PBEsol predicts that SrRhAl6 (space group P4/mmm) has an average DOS within approximately ±0.2 eV of the Fermi level of 0.349 states/eV per atom, a polycrystalline shear modulus in the Voigt-Reuss-Hill approximation of 43.63 GPa, a polycrystalline Young's modulus (Hill) of 110.7 GPa, a C11 of 140.2 GPa, a C12 of 42.50 GPa and a C13 of 54.48 GPa.
r2SCAN+rVV10 predicts that SrCo2As2 (space group I4/mmm) has a net magnetic moment μ of 0.3 μB per atom.
HSE06 predicts that Ba4BiCl5 (space group Immm) has a computed energy gap of 1.8 eV.
PBEsol gives Ir2Si3 (space group P-3m1) a formation energy from the elements of -0.5 eV per atom.
r2SCAN predicts that CaSrF2 (space group R-3m) has an a of 3.986 Å, a c lattice constant of 19.47 Å, a volumetric mass density of 3.081 g/cm^3 and an average nearest-neighbor distance of 2.439 Å.
r2SCAN gives KBaSb (space group F-43m) (remark: doubtful) an average electron effective mass of 0.25 m_0.
PBEsol gives RbInS2 (space group R-3m) a volume of 25 A^3/atom. Measurements on RbInS2 (C2/c) find a volume of 29.33 Å³/atom (diffraction).
HSEsol gives CdY3N (space group Pm-3m) a Poisson's ratio (Hill) of 0.194, a longitudinal acoustic velocity (polycrystalline average) of 5.586 km/s, a S-wave velocity of the polycrystalline material of 3.443 km/s and an elastic Debye temperature θD of 404.4 K.
HSEsol+SOC gives Nb2PtAu (space group P4/mmm) (on the lattice of Nb2PtNi) (remark: doubtful) an average DOS within approximately ±0.2 eV of the Fermi level of 0.366 states/eV per atom and an average vF of 5.921 10⁵ m/s.
r2SCAN+D3(BJ)-ATM gives KIF6 (space group R-3) an average electron effective mass of 2.51 m_0.
revM06 predicts that CaZrHf2O7 (space group C2) has a computed smallest direct gap of 7.865 eV.
PET-MAD-S 1.6 (machine-learned potential) predicts that Cu2HgGeS2Te2 (space group Fmm2) has a polycrystalline shear modulus in the Voigt-Reuss-Hill approximation of 20.20 GPa, a polycrystalline Young's modulus (Hill) of 54.19 GPa, a Poisson's ratio (Hill) of 0.341, a longitudinal acoustic velocity (polycrystalline average) of 3.683 km/s, a S-wave velocity of the polycrystalline material of 1.808 km/s and an elastic Debye temperature θD of 209.1 K.